First-principles data

When the (010) surface plane of Al₃P₂As in Imm2, orthorhombic (17.6 Å thin film) is calculated with DFT (PBEsol), the ionization potential (IP) is 5.51 eV.

When Pt3Au in Pm-3m is calculated with DFT (PBEsol), the mass density is 21.05 g/cm³, the average nearest-neighbor distance is 2.794 Å, the lattice parameter along the a axis is 3.952 Å, the average nearest-neighbor distance around Pt (CN = 12) is 2.794 Å and the average nearest-neighbor distance around Au (CN = 12) is 2.794 Å.

We ran r2SCAN0 on a neutral O vacancy (site 3 of 4) in SnGeHf2O8 in Cmm2 (24-atom cell) and found that its computed maximum gap around the Fermi energy is 3.307 eV and its computed energy separation between the highest filled and lowest empty states is 3.307 eV.

We ran GW (G0W0 from PBE) on Cs2CaHgF6 in Fm-3m and found that its computed energy band gap is 6.17 eV.

When WMoS2Se2 (alloy, P63/mmc) is measured, the optical gap is 1.74 eV (nanostructure, UV-Vis absorbance). We ran HSE06@PBE on WMoS₂Se₂ in Cm, monoclinic and found that its computed energy band gap is 1.32 eV.

We ran SevenNet-0 (machine-learned potential) on the (110) surface plane of V₂WTi in Fm3̄m, cubic (6.5 Å thin film) and found that its γ_surf is 2.81 J/m2.

We ran PBE+D3(BJ) on a 2D slab of Pt₄Tl₂Bi₃I₃ in Cm, monoclinic (layer number N = 1) and found that its ΔEf is -0.12 eV atom⁻¹.

We ran DFT (PBEsol) on a neutral vacancy on the selenium sublattice (VSe) in Mn₂SSe in R3̄m, rhombohedral (28-atom cell, chemical potentials of the pure elements) and found that its energy of formation is 2.68 eV.

Measurements on GeSb2Te4 (phase not stated) find a formation enthalpy of -0.136 eV/atom. We ran PET-OMat-S (machine-learned potential) on GeSb₂Te₄ in R3m, rhombohedral (remark: doubtful: it includes the strain energy of another functional's geometry) and found that its ΔEf is -0.11 eV atom⁻¹.

When CsCl (Pm-3m) is measured, the ionisation energy is 7.71 eV (photoelectric threshold). We ran HSE06@PBE on the (001) surface of rock-salt CsCl in Fm-3m (6.9 Å film) and found that its ionization potential (IP) is 6.77 eV.

When the (001) surface plane of YP in Fm3̄m, cubic (11.2 Å thin film) is calculated with DFT (PBE) (remark: doubtful: it includes the strain energy of another functional's geometry), the γ_surf is 0.74 J/m2.

We ran WC on a substitutional silicon impurity at the nitrogen site (SiN) in BN in Cmc2₁, orthorhombic ((112̄0)-oriented, in-plane biaxial strain of +1%, 1 of 16 sites doped) and found that its total spin moment ms of the cell is 1 Bohr magnetons and its largest single-site spin moment (m_max) is 0.106 Bohr magnetons.

When Y₃Si₂I in P3̄m1, trigonal is calculated with DFT (PBEsol) (remark: without LO-TO splitting), the top zone-centre optical mode is 289 cm^-1.

When a neutral vacancy on the silicon sublattice (VSi) (site 3 of 7) in Si₇C in Cm, monoclinic (32-atom supercell) is calculated with DFT (PBEsol), the near-Fermi-level density of states (DOS, window half-width ≈ 0.4 eV) is 0.200 states/eV per atom.

We ran DFT (PBEsol) on the (110) surface plane of W₂MoSi₆ in Fmmm, orthorhombic (5.9 Å thin film) and found that its γ_surf is 2.76 J/m2.

We ran PBE+D4 on NaSr₃BiO₆ in R3̄c, rhombohedral and found that its ΔEf is -2.22 eV atom⁻¹.

When Ba₄I₇Cl in Pm, monoclinic is calculated with DFT-LDA, the bulk modulus B is 29 GPa.

We ran HSE06@PBE on the (112̄0) surface plane of K₄PtPd in R3̄m, rhombohedral (10.7 Å thin film) and found that its computed energy band gap is 1.21 eV.

We ran DFT (PBE) on a substitutional silicon impurity at the phosphorus site (SiP) in a sheet of Zn₂PI (substitution level 1/9) (remark: doubtful) and found that its work function Φ is 4.40 eV.

We ran MACE-MPA-0 (machine-learned potential) on a neutral native strontium interstitial (Srᵢ) in SrAl₄O₇ in C2/c, monoclinic (24-atom cell, chemical potentials of the pure elements) and found that its energy of formation is 2.87 eV.

Measurements on Ta2O5 (phase not stated) find an electron affinity of 3.3 eV. When the (010) surface plane of Ta₂O₅ in Pmmn, orthorhombic (6.5 Å thin film) is calculated with DFT (r2SCAN), the conduction band minimum below the vacuum level is 3.50 eV.

When the (010) surface plane of W₃GeSi₅ in Fmm2, orthorhombic (6.9 Å thin film) is calculated with PET-OMat-S (machine-learned potential), the γ_surf is 2.11 J/m2.

When a substitutional zinc impurity at the cobalt site (ZnCo) in TiMoCo in Ima2, orthorhombic (substitution level 1/8) is calculated with DFT (r2SCAN), the near-Fermi-level density of states (DOS, window half-width ≈ 0.4 eV) is 0.990 states/eV per atom.

When TiBr₃Cl in C2, monoclinic is calculated with DFT-LDA (remark: doubtful), the electron effective mass is 2.68 m_0.